First-principles data

| Compound | Space group | System | Functional | Remark | Calculated electronic band gap [eV] | experiment |
|---|---|---|---|---|---|---|
| cubic LuFe2 | Fd-3m | - | WC | - | 0.00 | - |
| Ru2PtNiAl4 | P4mm | - | HSEsol | - | 0.00 | - |
| monoclinic CdSbO2F | P21/m | uniaxially strained by +1% along [010] | r²SCAN+D3(BJ) | - | 2.50 | - |
| tetragonal ordered Ta3W0.5Mo0.5 | I4/mmm | (110) biaxial strain, ε = +0.5% | TM | - | 0.00 | - |
| Ba2RuCoO6 | Fm-3m | - | PBEsol | - | 0.00 | - |
| tetragonal CuAlTe2 | I-42d | uniaxially strained by -2.25% along [001] | HSE06 | - | 2.21 | unstrained CuAlTe2 (I-42d): band gap 2.06 eV (approximate) |
| monoclinic TiNb4 | C2/m | uniaxially strained by -1.6% along [100] | vdW-DF-cx | - | 0.00 | - |
| tetragonal Sr3In2O6 | I4/mmm | - | HSE06 | - | 2.22 | - |
| Zr2Hf2S7Se | Cm | at 2 GPa | CAM-B3LYP | - | 3.60 | - |
| Ta2Co3NiSi6 | R3m | at 3 GPa | r2SCAN | - | 0.00 | - |
| Tl2MnSnTe4 | I-42m | +2% biaxial strain in the (001) plane | HSEsol | - | 1.09 | - |
| orthorhombic SrRu2Ga5 | Immm | - | TASK | - | 0.00 | - |
| trigonal Hg5ZnSTe5 | P3m1 | keeping the Cd5ZnSTe5 lattice | r²SCANh | doubtful: the run may have ended in a false, metastable or unconverged electronic or spin state | 0.22 | - |
| rhombohedral HgZnSSe | R3m | (0001) biaxial strain, ε = +1.5% | PBE0 | - | 1.46 | - |
| orthorhombic SbF3 | Ama2 | - | r²SCAN+D3(BJ) | - | 5.02 | optical gap 4.3 eV (UV-vis-NIR absorption edge) |
| delafossite AgScO2 | R-3m | - | B3LYP | - | 3.83 | optical gap 3.8 eV (powder, diffuse reflectance) |
| cubic RbUO3 | Pm-3m | - | HSE06 | - | 3.40 | - |
| monoclinic Sr2CdGeN | P21/m | keeping the Sr2ZnGeN lattice | HSE12s | - | 0.00 | - |
| chalcopyrite-type ZnGeP2 | - | -1.5% biaxial strain in (110), no Poisson relaxation | revM06 | - | 3.15 | unstrained ZnGeP2 (I-42d): band gap 2.2 eV |
| Hf4Zr4CN | C2/m | - | HSE12s | - | 0.00 | - |
| IrSn | P21/c | - | HSE06 | - | 0.00 | - |
| tetragonal MgB2O4 | I4/m | - | B3LYP | - | 6.57 | - |
| Ag4TeO5 | I4/m | - | PBEsol | - | 0.00 | - |
| orthorhombic SrLuCuS2Se | Cmcm | - | HSE06 | - | 2.15 | - |